Computed values

- molysite (FeCl3) (R-3): r2SCAN+U calculated lowest direct bandgap 2.26 eV
- silver bismuth telluride (P6$_{3}$mc): r2SCAN+rVV10 modulus of rigidity 14 GPa, Young's modulus E 38 GPa
- La4MgO4Te3 (R-3m): DFT-r2SCAN formation energy -2.83 eV per atom
- Zr4Fe6Ge7 (Im-3m): DFT-PBEsol volumetric mass density 8.03 g/cm3, density of states at the Fermi level 0.61 per eV per atom
- Cs$_{2}$KCd$_{3}$P$_{3}$ (P6$_{3}$/mcm): DFT-HSE06 calculated lowest direct bandgap 0.96 eV
- Na$_{2}$ZrS$_{3}$ (C2/m): DFT-r2SCAN cell volume per atom 21.2 Å3/atom
- Cs4PtI2 (Pbam): DFT-PBE net magnetization 0.00 μB per atom
- YNiAlSi (Cmc2$_{1}$): DFT-r2SCAN modulus of rigidity 60 GPa, Young's modulus E 150 GPa
- IrAsS (Pca21): DFT-PBE volumetric mass density 9.96 g/cm3, formation energy ΔE$_{cp}$ relative to the most competing phases -139 meV/atom, cohesive energy E$_{c}$ 5.03 eV per atom; vs experiment: IrAsS (pyrite type, Pa-3): density 10.23 g/cm³ (298 K, X-ray density)
- LiBeBO$_{3}$ (Cc): DFT-HSE06 calculated band-gap energy 8.58 eV
- rubidium tetrachloroferrate(III) (Pnma): r2SCAN+U+rVV10 cell volume per atom 29.7 Å3/atom; vs experiment: volume 31.08 Å³/atom (293 K, diffraction)
- Tl2BrCl (R-3m): r2SCAN+rVV10 formation energy -1.05 eV per atom
- Rb$_{2}$Pb$_{2}$O$_{3}$ (R-3m): r2SCAN+rVV10 cell volume per atom 23.8 Å3/atom
- PuRh3 (Pm-3m): DFT-PBE net magnetization 0.83 μB per atom
- Sm$_{5}$Tl$_{3}$ (I4/mcm): DFT-PBE (remark: 4f moments left out) net magnetization 0.00 μB per atom
- NbW$_{3}$O$_{8}$ (P1): DFT-r2SCAN formation energy -2.25 eV per atom
- GdCr$_{2}$B$_{6}$ (Immm): DFT-PBE formation energy -0.58 eV per atom
- RaBaPb (Pnma): r2SCAN+rVV10 formation energy ΔE$_{cp}$ relative to the most competing phases -16 meV/atom
- KCu$_{2}$VSe$_{4}$ (Ama2): DFT-r2SCAN net magnetization 0.00 μB per atom
- Ba$_{2}$La$_{2}$Cu$_{2}$HgSiO$_{10}$ (Fmm2): DFT-r2SCAN volumetric mass density 6.83 g/cm3, formation energy ΔE$_{cp}$ relative to the most competing phases 146 meV/atom, cohesive energy E$_{c}$ 5.35 eV per atom
- lizardite-1T (Mg$_{3}$Si$_{2}$O$_{5}$(OH)$_{4}$): r2SCAN+rVV10 modulus of rigidity 35 GPa, Young's modulus E 92 GPa; vs experiment: Mg3Si2O5(OH)4 (chrysotile): Young's modulus 162 GPa (natural asbestos fibre)
- CrZrF6 (I4/mmm): r2SCAN+U+rVV10 maximum magnetic moment on an individual atom 3.15 μ_B, saturation magnetic polarisation J$_{s}$ 0.00 T, magnetic energy difference ΔE = E$_{other}$ − E$_{FM}$ (lowest-energy other order) -1 meV per magnetic atom
- magnesium sulfate (Cmcm): a fit to the RPA's screening (on r2SCAN's bands) inverse screening length 1.48 Å⁻¹
- Zn$_{3}$FeTe$_{4}$ (P-4m2): DFT-HSE06 calculated lowest direct bandgap 2.16 eV
- Pr$_{2}$MoO$_{6}$ (I4$_{1}$/acd): DFT-r2SCAN formation energy -3.10 eV per atom
- Li$_{5}$Lu$_{5}$Mg$_{2}$O$_{12}$ (F222): a fit to the RPA's screening (on r2SCAN's bands) inverse screening length 1.42 Å⁻¹
- rubidium tin bromide (Pna2$_{1}$): r2SCAN+rVV10 formation energy -1.31 eV per atom
- Cs2Rh3Nb3Te12 (P1), no spin: r2SCAN+rVV10 calculated band-gap energy 0.52 eV
- Zr8Mo4O16(PO5)(PO4)7 (P1): r2SCAN+U net magnetization 0.00 μB per atom
- TlFe(SO$_{4}$)$_{2}$ (C2/m): DFT-r2SCAN cell volume per atom 14.5 Å3/atom
- double perovskite LiLa$_{2}$RuO$_{6}$: DFT-HSE06 formation energy -2.55 eV per atom
- lanthanum tantalate (P2/c): DFT-PBE volumetric mass density 7.55 g/cm3, formation energy ΔE$_{cp}$ relative to the most competing phases -48 meV/atom, cohesive energy E$_{c}$ 7.38 eV per atom